Simulation summary

Compound, Symmetry, System, Method, Mean atomic volume [Å³ per atom], observed
RbMgScF6, No. 216, -, r2SCAN, 14.6, -
LaZrAs, No. 139, -, r2SCAN, 24.9, -
Li2Er8H8S9, No. 194, -, r2SCAN, 14.5, -
Sc2Ni2In, No. 127, -, r2SCAN, 16.9, -
pyrite-type PdAs2, -, -, r2SCAN, 18.3, volume 17.87 Å³/atom (diffraction)
Na3TaI2F6, P-3, -, r2SCAN, 21.5, -
C15 SrIr2, -, treated as non-magnetic, r2SCAN, 19.0, -
BaLaAu, No. 63, -, PBE, 39.6, -
MgGeS3, Cc, -, r2SCAN, 22.4, -
CsRhPtPb2, Cccm, -, PBE, 30.7, -
rhombohedral BiI3, R-3, -, r2SCAN+rVV10, 42.9, volume 42.23 Å³/atom (diffraction)
Sr2ThC6, C2/c, -, r2SCAN+rVV10, 17.8, -
TaReSi3, No. 129, -, r2SCAN, 13.9, -
ThSi2-type BaGe2, No. 141, -, PBE, 28.7, volume 27.93 Å³/atom (diffraction)
ordered BSe0.5S0.5, No. 156, -, optB88-vdW, 15.2, -
Cu2SnCl4, No. 97, -, r2SCAN+rVV10, 21.4, -
CaSiN2, No. 19, -, r2SCAN, 11.9, "CaSiN2 (Pbca): volume 12.11 Å³/atom (150 K, diffraction)"
Na3NO4, P21, -, r2SCAN, 11.0, -
TbNi2B6, No. 71, -, PBEsol, 8.9, -
3R-CuRhO2, -, -, r2SCAN, 11.7, volume 11.71 Å³/atom (diffraction)
NdNi2As2, P4/nmm, -, r2SCAN, 16.5, volume 16.15 Å³/atom (diffraction)
NbRuBi, No. 107, -, r2SCAN+rVV10, 21.4, -
Li2MgGeO4, No. 7, -, r2SCAN, 10.8, -
KBaBN2, No. 63, -, r2SCAN, 18.9, -